Cu2Pt (Fd-3m) was studied in PBEsol, where its volume equals 12.4 Å³ per atom.
Within r2SCAN+SOC, alpha-Ta2C (P-3m1) is found to have a volume of 13.8 Å³ per atom. As measured, Ta2C (P-3m1) has a volume of 13.77 Å³/atom (293 K, diffraction).